DFT results

Compound & Symmetry & System & experiment & Functional & Result \\
\hline
Li$_2$SnGeS$_4$ & #8 & - & - & DFT (LDA) & theoretical smallest direct gap 2.008 eV \\
Ag2HgSiSeTe3 & Cm & - & - & DFT-HSE06 & theoretical smallest direct gap 0.871 eV; harmonic average of the effective mass of holes over crystal directions 0.236 m_e \\
barium bismuth tantalum oxide (Ba$_2$BiTaO$_6$) & #38 & - & Ba2BiTaO6 (R-3): band gap 3.2 eV (film, 40 nm, optical absorption) & rSCAN & theoretical smallest direct gap 1.188 eV \\
Cd$_2$Zn$_4$S$_5$Te & #143 & biaxially strained by -1.5% in the (0001) plane & - & DFT-HSE06 & theoretical smallest direct gap 2.656 eV \\
GeCN$_2$ & #194 & - & - & r²SCAN0 & theoretical smallest direct gap 2.701 eV \\
Ca$_2$NCl & #166 & [1$\bar{1}$00]–[11$\bar{2}$0] shear strain: +4.5% & - & DFT-PBEsol & theoretical smallest direct gap 2.163 eV \\
Ag2HfSO6 & Fm-3m & - & - & GW (G0W0@HSE06) & theoretical smallest direct gap 4.286 eV \\
Cd5HgSTe5 & Pmm2 & - & - & M05 & theoretical smallest direct gap 2.112 eV; median optical transition energy E$_{med}$ 6.065 eV \\
calcium lead aluminum oxide (CaPbAl$_2$O$_5$) & #8 & - & - & DFT-PBEsol & theoretical smallest direct gap 2.268 eV \\
titanium rhodium bismuth arsenide (Ti$_4$Rh$_4$Bi$_3$As) & #215 & - & - & DFT-PBEsol & theoretical smallest direct gap 0.721 eV \\
Zr$_5$SSe$_9$ & #156 & - & - & r²SCAN+D3(BJ) & theoretical smallest direct gap 1.213 eV \\
magnesium tin oxide (Mg$_6$SnO$_8$) & #225 & biaxially strained by +0.75% in the (001) plane & - & DFT-HSE06 & theoretical smallest direct gap 5.505 eV; elastic strain energy 0.808 meV/atom; average in-plane stress (tensile positive) 1.834 GPa \\
ZnCd$_4$S$_3$Se$_2$ & #160 & - & - & DFT-r2SCAN & theoretical smallest direct gap 1.189 eV \\
strontium platinum nickel oxide (Sr$_2$PtNiO$_6$) & #148 & - & - & DFT-HSE06 & theoretical smallest direct gap 0.899 eV \\
K2CaCl4 & I4/mmm & on the lattice of K2CaBr4 & - & DFT-PBEsol & theoretical smallest direct gap 4.527 eV \\
AlIn2Se3 & P1 & +3.6% uniaxial strain along [010] & - & evGW0@r²SCAN & theoretical smallest direct gap 1.858 eV \\